compound, symmetry, case, experiment, method, remark, result
AuAlS2, P2/c, +0.75% uniaxial strain along [001], -, DFT-PBEsol, -, computed minimum direct band gap 1.236 eV
monoclinic SnO2, C2/m, -, "SnO2 (rutile, P42/mnm): band gap 3.6 eV (direct, low temperature)", DFT-HSE06, -, computed minimum direct band gap 3.245 eV
monoclinic In6P4SbAs, Cm, "(010) biaxial strain, ε = -3%", -, r2SCAN0, -, computed minimum direct band gap 1.490 eV
monoclinic Ga2Te2BrI, Cm, -, -, DFT (LDA), -, computed minimum direct band gap 0.812 eV
Ca4As2BrI, R-3m, -, -, DFT (LDA), -, computed minimum direct band gap 1.697 eV
GeSi13, R3m, -, -, GFN1-xTB (tight binding), -, computed minimum direct band gap 1.063 eV
rhombohedral Pb2SeTe, R-3m, "(0001) biaxial strain, ε = -3%", "unstrained PbSe0.5Te0.5 (alloy, Fm-3m): band gap 0.3 eV (300 K, optical gap)", DFT-HSE06, -, computed minimum direct band gap 0.813 eV; strain energy 13.05 meV/atom; mean biaxial stress (tension positive) -2.244 GPa
Cs2AuAs, Cmcm, at 2 GPa, -, HISS+SOC, -, computed minimum direct band gap 1.503 eV
hexagonal PbHOBr, P63mc, -, -, DFT-r2SCAN, -, computed minimum direct band gap 3.563 eV
tetragonal Bi2O2Te, I4/mmm, "(110) biaxial strain, ε = -0.8%", -, r2SCAN+D4, -, computed minimum direct band gap 1.372 eV
tetragonal Cu2Sc2Ba3O5S2, I4/mmm, -, "band gap 3.24 eV (powder, diffuse reflectance)", BEEF-vdW, -, computed minimum direct band gap 1.987 eV
B3 BeSe, -, -, "smallest direct gap 5.5 eV (zincblende, direct gap at zone centre)", DFT-HSE06, -, computed minimum direct band gap 5.394 eV
orthorhombic GaIn4AsSb4, Imm2, at 6 gigapascals, -, PBE0, -, computed minimum direct band gap 1.269 eV
monoclinic LaO2, C2/m, -, -, CAM-B3LYP, -, computed minimum direct band gap 8.877 eV
tetragonal In2AgAsS2, I-4m2, -, -, PBE0, -, computed minimum direct band gap 1.446 eV
Rb2SCl6, Fm-3m, +1% uniaxial strain along [111], -, TASK, -, computed minimum direct band gap 2.866 eV
tetragonal GaYAg2Se4, I-4, -, -, DFT-HSE06, -, computed minimum direct band gap 2.318 eV
tetragonal NbCaNO2, P4mm, -, -, DFT-r2SCAN, -, computed minimum direct band gap 2.397 eV
Mg3Cd3Se5Te, P3m1, -0.8% uniaxial strain along [0001], -, DFT-HSE06, -, computed minimum direct band gap 1.408 eV; strain energy 0.313 meV/atom; axial stress under uniaxial loading (tensile positive) -0.435 GPa
Ba2Sn3O8, C2/m, -1.5% biaxial strain in the (001) plane, -, DFT-PBEsol, -, computed minimum direct band gap 2.813 eV
ZrSn2S2Se4, P3m1, -, -, DFT-HSE06, -, computed minimum direct band gap 1.685 eV
orthorhombic MgK2BrClI2, Immm, -, -, RS-DDH, -, computed minimum direct band gap 5.751 eV
tetragonal AlBN2, P-4m2, uniaxial strain ε = -4.5% along [100], -, rVV10, -, computed minimum direct band gap 3.054 eV
trigonal Cd2BeTe3, P3m1, "(0001) biaxial strain, ε = -2.4%", -, evGW0@r2SCAN, -, computed minimum direct band gap 1.999 eV
monoclinic LuSbO4, P2/c, -, -, AM05, -, computed minimum direct band gap 2.349 eV
rhombohedral Zn4MgSeTe4, R3m, at 1 gigapascals, -, DD-RSH-CAM, -, computed minimum direct band gap 2.149 eV
monoclinic TeSe2, C2/m, -, -, r2SCAN+D3(BJ), -, computed minimum direct band gap 0.856 eV
orthorhombic Au2CsF3, Immm, fixed CsAg2F3 cell, -, DFT-HSE06, doubtful, computed minimum direct band gap 1.380 eV
YGaN2, P-4m2, -0.5% uniaxial strain along [100], -, DFT-PBEsol, -, computed minimum direct band gap 1.749 eV
monoclinic HgAg2GeS3Te, Cm, "(001) biaxial strain, ε = -1.5%", -, revTPSS, doubtful: the gap is so narrow that the bands may be crossed or inverted, computed minimum direct band gap 0.156 eV
orthorhombic CdMg2Se2Te, Cmc21, -, -, DFT-PBEsol, -, computed minimum direct band gap 1.782 eV
rhombohedral Y2SeH4, R-3m, fixed Y2SH4 cell, -, DFT-HSE06, -, computed minimum direct band gap 2.207 eV